- intermetallic Nb6Mo5Ru (Immm, #71): r2SCAN meta-GGA theoretical band gap 0.0 eV
- orthorhombic yttrium orthoferrite (Pnma, #62): r2SCAN+U average volume per atom 11 Å^3/atom; vs experiment: volume = 11.19 Å³/atom (diffraction)
- Ta2Co3Si (P63/mmc): r2SCAN meta-GGA average volume per atom 12 Å^3/atom
- calcium beryllium oxide CaBeO2 (P3121, #152): a hybrid's calculation of manganese's light (HSE06 ΔSCF on r2SCAN+U's structure, scaled to measurement) Mn²⁺ emission energy 2.242 eV